At the LDA (VWN) level, the (110) face of α′-CoFe (film thickness 12.1 Å) shows a density of states within about 0.2 eV of the Fermi level of 0.748 states/eV per atom, a spin polarisation near the Fermi level of -55.32 % and a largest spin moment on one atom of 2.834 μB.
At the DFT-LDA level, the (11-20) face of ordered Ta0.5Nb0.5N in P-6m2 (film thickness 7.3 Å) shows a density of states within about 0.2 eV of the Fermi level of 0.536 states/eV per atom.
At the DFT (PBEsol) level, a (11-20)-oriented film of ordered Hf0.5Zr0.5 (approximately 8 Å thick) (remark: doubtful) shows a density of states within about 0.2 eV of the Fermi level of 0.922 states/eV per atom.
At the DFT (r2SCAN) level, the (010) surface of Ni3In2Bi2 in C2/m (10.4 Å film) shows a density of states within about 0.2 eV of the Fermi level of 0.510 states/eV per atom.
At the WC level, the (010) surface of IrCuGe2 in Pnnm (13.1 Å film) shows a density of states within about 0.2 eV of the Fermi level of 0.485 states/eV per atom.
According to DFT-LDA, AuLa in Cmcm has a density of states within about 0.2 eV of the Fermi level of 0.730 states/eV per atom and a mean Fermi velocity of 4.392 10⁵ m/s.
At the DFT (r2SCAN) level, the (010) surface of ZrTiSi2 in Pmc21 (10.3 Å film) shows a density of states within about 0.2 eV of the Fermi level of 0.648 states/eV per atom.
According to DFT (r2SCAN), the (111) face of fluorite-type AuGa2 (film thickness 14.1 Å) has a density of states within about 0.2 eV of the Fermi level of 0.375 states/eV per atom.
At the DFT (PBEsol) level, Pt2Sn3 in P63/mmc shows a density of states within about 0.2 eV of the Fermi level of 0.334 states/eV per atom.
At the DFT-LDA level, an ultrathin sheet of ordered W0.5Mo0.5Te2 in Pmn21 (1-layer-thick film) shows a density of states within about 0.2 eV of the Fermi level of 0.187 states/eV per atom.
According to DFT (PBEsol), the (110) face of titanium in Fm-3m (film thickness 17.2 Å) has a density of states within about 0.2 eV of the Fermi level of 1.632 states/eV per atom.
According to r²SCAN+D3(BJ), an ultrathin sheet of vulcanite copper monotelluride in Pmmn (2 ML) has a density of states within about 0.2 eV of the Fermi level of 0.354 states/eV per atom.
According to DFT (PBEsol), the (100) face of Al4Sr in I4/mmm (film thickness 4.4 Å) has a density of states within about 0.2 eV of the Fermi level of 0.582 states/eV per atom.
At the WC level, the (111) face of Au3Cu in Pm-3m (film thickness 4.6 Å) (remark: doubtful) shows a density of states within about 0.2 eV of the Fermi level of 0.320 states/eV per atom.
According to DFT (PBEsol), the (010) face of TiW2 in Cmmm (film thickness 20.2 Å) has a density of states within about 0.2 eV of the Fermi level of 1.026 states/eV per atom.
According to DFT (r2SCAN), Ti3MoN2 in Imm2 has a density of states within about 0.2 eV of the Fermi level of 0.668 states/eV per atom.
At the DFT (PBE) level, CaCo2As2 in I4/mmm shows a density of states within about 0.2 eV of the Fermi level of 0.552 states/eV per atom, a spin polarisation near the Fermi level of 21.31 % and a largest spin moment on one atom of 0.655 μB. In experiments on it, the ordered moment is 0.37 μB (for Co, 10 K, saturation magnetisation).
According to DFT (r2SCAN), the (11-20) surface of RuRh in R-3m (8.1 Å film) has a density of states within about 0.2 eV of the Fermi level of 1.429 states/eV per atom.
According to DFT-LDA, the (100) face of CuPSiZr in P4/nmm (film thickness 5.3 Å) has a density of states within about 0.2 eV of the Fermi level of 0.686 states/eV per atom.
According to DFT (PBEsol), the (0001) face of dhcp aluminum in P63/mmc (film thickness 11.8 Å) has a density of states within about 0.2 eV of the Fermi level of 0.484 states/eV per atom.
At the DFT-LDA level, the (001) surface of ZrVP in Pnma (3.9 Å film) shows a density of states within about 0.2 eV of the Fermi level of 1.071 states/eV per atom.
According to r²SCAN+rVV10, the (100) face of Ge3LaRh in I4mm (film thickness 4.4 Å) has a density of states within about 0.2 eV of the Fermi level of 0.645 states/eV per atom.
At the PBEsol+D3 level, the (010) face of BiMg2 in Amm2 (film thickness 3.5 Å) shows a density of states within about 0.2 eV of the Fermi level of 0.290 states/eV per atom.
At the DFT (PBEsol) level, Heusler AlNbNi2 shows a density of states within about 0.2 eV of the Fermi level of 0.628 states/eV per atom and a mean Fermi velocity of 3.219 10⁵ m/s.
At the revPBE level, a (010)-oriented film of iron diantimonide (≈10 Å thick, Sb → P substitution at the outermost Sb sites) shows a density of states within about 0.2 eV of the Fermi level of 0.623 states/eV per atom, a spin polarisation near the Fermi level of -26.36 % and a largest spin moment on one atom of 1.145 μB.
At the DFT (PBEsol) level, the (11-20) face of BGaNSb in P3m1 (film thickness 8.6 Å) shows a density of states within about 0.2 eV of the Fermi level of 0.095 states/eV per atom.
According to DFT (PBE), ZrTiN2 in Pmmn has a density of states within about 0.2 eV of the Fermi level of 0.389 states/eV per atom.
At the DFT (PBEsol) level, a (110)-oriented film of ordered Zn0.5Cd0.5O (~9 Å thick ({100} of the parent cubic lattice)) (remark: doubtful) shows a density of states within about 0.2 eV of the Fermi level of 0.051 states/eV per atom.
According to DFT (PBE), the (11-20) face of CNTaTi in R3m (film thickness 4.6 Å) has a density of states within about 0.2 eV of the Fermi level of 0.475 states/eV per atom.
According to AM05, NiRu2 in P-3m1 has a density of states within about 0.2 eV of the Fermi level of 1.393 states/eV per atom and a mean Fermi velocity of 3.641 10⁵ m/s.
According to DFT (PBEsol), the (110) face of AlCoNiTi in P4mm (film thickness 4.1 Å) has a density of states within about 0.2 eV of the Fermi level of 0.801 states/eV per atom.
At the DFT (PBEsol) level, Mo2Ti in P21/m shows a density of states within about 0.2 eV of the Fermi level of 0.884 states/eV per atom.